DFT results

Ge3Te4 in R-3m by HSE06 → calculated bandgap energy 0.00 eV
BiSnAu2 in P-6m2, (11-20) surface, 4.5 Å film by HSE06 → calculated bandgap energy 0.00 eV
B3PAsSb in Cm by HISS+SOC → calculated bandgap energy 1.54 eV
InNiCoSb in P2_1, (100) surface, 14.6 Å film by WC → calculated bandgap energy 0.00 eV
Zn2Ca2SrSi2 in R-3m by r²SCAN+SOC → calculated bandgap energy 0.00 eV
BaMgAu2Zn2 in P-3m1, (10-10) surface, 11.7 Å film by HSE06 → calculated bandgap energy 0.00 eV
CuGeO3 in C2/m, sheet, 1 layer by HSE06+D3 (remark: not the ground state) → calculated bandgap energy 3.55 eV; vs experimental value: bulk CuGeO3 (Pmma): optical gap 3.5 eV (roughly, at an unstated temperature, from the absorption edge)
W5Mo in P4/mmm, (110) surface, 8.9 Å film by HSE06 → calculated bandgap energy 0.00 eV
Ni7Fe2Y2La in C2 by r²SCAN → calculated bandgap energy 0.00 eV
Sn2CaS5 in Pmmn, freestanding sheet, 2 layers by HISS → calculated bandgap energy 2.82 eV
In3SeF7 in P3m1 by HSE06+D3 → calculated bandgap energy 3.96 eV
Al3Pd2Nb3 in P-62m by PBEsol+DMFT → calculated bandgap energy 0.00 eV
BaZnOS in P3m1, (11-20) surface, 6.0 Å film by HSE06 → calculated bandgap energy 3.47 eV; vs experimental value: bulk BaZnOS (Cmcm): optical gap 3.9 eV (give or take 0.3, at an unstated temperature, by diffuse-reflectance spectroscopy)
PdIrHf2 in Cmcm, (010) surface, 9.6 Å film by HSE06 → calculated bandgap energy 0.00 eV
CaC2-type barium peroxide, (100) surface, 9.4 Å film by HSE12 → calculated bandgap energy 3.09 eV
Ga2Ni5Sb in I4/mmm, (100) surface, 5.6 Å film by r²SCAN+rVV10 → calculated bandgap energy 0.00 eV
Pd4Au4Ag in I4/mmm, (100) surface, 8.4 Å film by GGA-PBEsol → calculated bandgap energy 0.00 eV
Hf4AuS8 in F-43m, (001) surface, 5.2 Å film by GGA-PBEsol → calculated bandgap energy 0.00 eV
NbRu5Al4 in P4/mmm by rev-vdW-DF2 → calculated bandgap energy 0.00 eV
calcium stannate in R-3, (10-11) surface, 9.1 Å film by HISS+SOC → calculated bandgap energy 4.66 eV; vs experimental value: bulk CaSnO3 (R-3): band gap 4.4 eV (powder, optical absorption)
PtTa8 in I4/mmm, (100) surface, 4.8 Å film by HSE06 → calculated bandgap energy 0.00 eV
Al2EuGe2 in P-3m1, (11-20) surface, 4.2 Å film by HSE12 (remark: doubtful) → calculated bandgap energy 0.88 eV
Sc3CP in Cmcm, (110) surface, 6.6 Å film by HSE06 → calculated bandgap energy 0.00 eV
InAg2 in I4_1/amd, (101) surface, 8.2 Å film by HSE06 → calculated bandgap energy 0.00 eV
Nb2HfSi2 in P4/mbm, (100) surface, 10.2 Å film by LDA → calculated bandgap energy 0.00 eV
Hf3Ta2Se10 in C2/m by BEEF-vdW → calculated bandgap energy 0.00 eV
Pt8Ru in I4/mmm, (110) surface, 17.6 Å film by HISS → calculated bandgap energy 0.00 eV
Al2MgSe4 in R-3m by HSE03+SOC → calculated bandgap energy 1.81 eV
PdRuP in F-43m, (110) surface, 3.9 Å film by HSE06 → calculated bandgap energy 0.00 eV
KMg3CdP3 in Pmm2 by SCAN → calculated bandgap energy 1.48 eV
PtTi2ScN in I4/mcm, (100) surface, 5.7 Å film by GAM → calculated bandgap energy 0.00 eV
HgCdS2 in Pmc2_1, (010) surface, 7.2 Å film by HSE06 → calculated bandgap energy 1.92 eV